DFT results

crystal & symmetry & lab value & theory & average volume per atom [Å^3/atom] \\
\hline
AgTaO3 & R-3c & AgTaO3 (R3c): volume = 12.10 Å³/atom (diffraction) & HSE06 & 12.2 \\
AuAl & P6/mmm & - & optB86b-vdW & 19.5 \\